Calculated properties

Task: estimate the TPSS result for Au3Sn (space group Fm-3m).
Answer: theoretical band gap Eg 0.0 eV

Q: What does PW91 give for PtNi6 (space group C2/m) (spin-unpolarized) (remark: doubtful: it includes the strain energy of another functional's geometry)?
A: The ΔE relative to the ferromagnetic (FM) start is 51.93 meV per Ni atom.

Q: What does PBEsol give for LaTa3O9 (space group C2/m) (-1% uniaxial strain parallel to [010])?
A: The volume is 14 Å³/atom.
In experiments on unstrained LaTa3O9 (Pnma), the volume is 12.11 Å³/atom (diffraction).

Task: estimate the MACE-MPA-0 (machine-learned potential) result for Sr2ZrSnS6 (space group P-3m1).
Answer: lowest zone-centre optic mode frequency (negative when imaginary) -111.1 1/cm